First-principles data

| compound | space group | system | method | remark | mean atomic volume [Å3/atom] | lab value |
|---|---|---|---|---|---|---|
| Mn2FeZn | P4/mmm | - | HSE06 | doubtful: it relaxed to a cell whose proportions differ from the given one's by over 8% | 14.9 | - |
| TiW3 | Immm | - | EAM (force field) | - | 16.3 | - |
| Al2BInN4 | P-42m | - | PBEsol | - | 10.2 | - |
| Co4Ga3Mn | R-3m | -1.2% equibiaxial strain in (0001) | HISS | doubtful | 13.6 | - |
| LaTe2 | C2/m | uniaxially strained by +1.5% along [100] | PBEsol | - | 35.6 | unstrained LaTe2 (P4/nmm): volume 31.74 Å³/atom (diffraction) |
| LaZr3 | Cmmm | - | r2SCAN | - | 25.4 | - |
| rock-salt TiC | Fm-3m | -0.75% uniaxial strain along [001] | HSE06 | - | 9.9 | unstrained TiC (Fm-3m): volume 10.13 Å³/atom (diffraction) |
| AuV8 | I4/mmm | - | HSE06 | - | 13.5 | - |